Computed values

compound & space group & system & functional & remark & result & experiment \\
\hline
rhombohedral Fe4CoLiO8 & R3m, no. 160 & - & r²SCAN+U & - & largest local moment 3.94 μ_B; μ_0M_s 0.49 T; energetic preference for ferromagnetism over the lowest-lying alternative ordering -261 meV per magnetic atom & - \\
Ba2PdO2Cl2 & I4/mmm & - & HSE06 hybrid DFT & - & computed Eg 0.56 eV & - \\
rhombohedral FeAgF4 & R-3, no. 148 & - & r2SCAN meta-GGA & - & computed Eg 1.36 eV & - \\
tetragonal InTiAg2 & I4/mmm, no. 139 & - & r2SCAN meta-GGA & - & formation energy from the elements -0.03 eV per atom & - \\
Hf6Ta2Ni2Al9 & P-6m2 & - & r2SCAN meta-GGA & - & largest local moment 0.29 μ_B; μ_0M_s 0.08 T; absolute spin polarisation at the Fermi level 13 %; energetic preference for ferromagnetism over the lowest-lying alternative ordering 0.0 meV per magnetic atom & - \\
rhombohedral CsGeF3 & R3m, no. 160 & compare: mixture & DFT (PBEsol) & - & Eg (PBEsol) 3.67 eV & - \\
orthorhombic FeSmC2 & Amm2, no. 38 & - & r2SCAN meta-GGA & - & formation energy from the elements -0.26 eV per atom & - \\
hexagonal CrAuSe2 & P6_3/mmc, no. 194 & - & r2SCAN meta-GGA & - & maximal altermagnetic spin-splitting energy 0.06 eV; stabilization energy of the best altermagnetic state over the best non-altermagnetic state 2.9 meV per magnetic atom & - \\
monoclinic AlLi7Si2 & P2_1/m, no. 11 & - & DFT (PBE) & - & mean atomic volume 14.9 Å3/atom & - \\
orthorhombic FeWCeB6 & Imm2, no. 44 & - & r2SCAN meta-GGA & - & density ρ 8.38 g/cm^3; formation energy with respect to competing phases 38 meV per atom; cohesive energy Ec 6.46 eV per atom; electronic DOS g(EF) 0.38 per eV per atom & - \\
rhombohedral PbGeTeSe & R3m, no. 160 & - & DFT (PBE) & - & density ρ 6.86 g/cm^3; formation energy with respect to competing phases 32 meV per atom; cohesive energy Ec 3.22 eV per atom & - \\
hexagonal VCsBr3 & P6_3/mmc, no. 194 & - & r²SCAN+U & - & density ρ 4.33 g/cm^3; formation energy with respect to competing phases -70 meV per atom & - \\
triclinic TaThLuO6 & P-1, no. 2 & - & r2SCAN meta-GGA & - & mean atomic volume 12.9 Å3/atom & - \\
orthorhombic MnW3B4 & Pmm2, no. 25 & no spin & r2SCAN meta-GGA & - & density ρ 13.74 g/cm^3; cohesive energy Ec 6.79 eV per atom; electronic DOS g(EF) 0.78 per eV per atom & - \\
orthorhombic Hg3Rb2Se4 & Ibam, no. 72 & - & a fit to the RPA's screening (on r²SCAN's bands) & - & range-separation parameter of the model dielectric function 1.18 Å⁻¹ & - \\
hexagonal In3Au2MgLu3 & P-62m, no. 189 & - & r2SCAN meta-GGA & - & density ρ 10.69 g/cm^3; formation energy with respect to competing phases 44 meV per atom; cohesive energy Ec 3.82 eV per atom; electronic DOS g(EF) 0.36 per eV per atom & - \\
tetragonal ordered TlIn0.5Ga0.5Te2 & I-42m, no. 121 & - & HSE06 hybrid DFT & - & computed Eg (direct) 1.12 eV & TlIn0.5Ga0.5Te2 (alloy, I4/mcm): band gap = 0.88 eV (photocurrent spectrum) \\
rhombohedral vanadium trifluoride & R-3c, no. 167 & - & r²SCAN+rVV10 & - & mean atomic volume 12.0 Å3/atom & volume = 12.95 Å³/atom (diffraction) \\
tetragonal SnCdTl2Se4 & I-42m, no. 121 & - & a Pourbaix diagram (r²SCAN+rVV10, with tabulated energies of ions and oxides) & - & maximum fraction of atoms other than O and H dissolved or released as gas at pH 7 between −0.7 and 0.7 V 88 %; volume ratio of oxygen-containing solid products to the parent phase at its least stable potential between −0.7 and 0.7 V at pH 7 0.2; worst-case Pourbaix instability (pH = 7, E = −0.7 to 0.7 V) 0.61 eV per atom & - \\
cubic Rb3OBr & Pm-3m, no. 221 & - & r2SCAN meta-GGA & - & net magnetic moment μ 0.00 μ_B/atom & - \\
tetragonal CaB2C2 & I4/mcm, no. 140 & no spin & r2SCAN meta-GGA & - & formation energy from the elements -0.43 eV per atom & - \\
orthorhombic AgTmTe2 & Pmc2_1, no. 26 & - & r²SCAN+rVV10 & - & mean atomic volume 32.5 Å3/atom & - \\
hexagonal trirubidium arsenide & - & no spin & DFT (PBE) & - & density ρ 3.06 g/cm^3; cohesive energy Ec 1.59 eV per atom; electronic DOS g(EF) 0.06 per eV per atom & - \\
cubic ScMnSr2O6 & Fm-3m, no. 225 & - & r2SCAN meta-GGA & - & largest local moment 2.30 μ_B; μ_0M_s 0.34 T; absolute spin polarisation at the Fermi level 16 %; energetic preference for ferromagnetism over the lowest-lying alternative ordering 25 meV per magnetic atom & - \\
orthorhombic W2EuB6 & Immm, no. 71 & - & DFT (PBE) & - & bulk modulus B0 235 GPa & - \\
tetragonal NiAgCs3O3 & I4mm, no. 107 & - & r2SCAN meta-GGA & - & largest local moment 1.23 μ_B; μ_0M_s 0.00 T; energetic preference for ferromagnetism over the lowest-lying alternative ordering -4 meV per magnetic atom & - \\
orthorhombic MnKBr3 & Pnma, no. 62 & - & r²SCAN+rVV10 & - & density ρ 3.98 g/cm^3; formation energy with respect to competing phases -17 meV per atom; cohesive energy Ec 3.31 eV per atom & density = 3.85 g/cm³ (NH4CdCl3 type, powder, 298 K, pycnometry) \\
orthorhombic Co2LiO4 & Imma, no. 74 & element: Li & r²SCAN+U & - & mean binding energy of lithium in the compound 5.12 eV per atom; average potential vs. Li metal for complete Li removal 5.12 V; ΔV/V0 on Li insertion (V0 = volume of the Li-free host) 3.1 %; ΔE vs. competing phases (all Li extracted) 242 meV per atom; average voltage for complete lithium deintercalation 5.12 V & - \\
triclinic Mg2Ge3O10H4 & P1, no. 1 & - & r2SCAN meta-GGA & - & formation energy from the elements -1.84 eV per atom & - \\
monoclinic FeLi2O3 & C2, no. 5 & - & r²SCAN+U & - & computed Eg 0.86 eV & - \\
tetragonal TbKTe4 & P4/nbm, no. 125 & - & DFT (PBE) & 4f moments left out & net magnetic moment μ 0.00 μ_B/atom & - \\
monoclinic NbTlO4 & P2/c, no. 13 & - & r2SCAN meta-GGA & - & net magnetic moment μ 0.00 μ_B/atom & - \\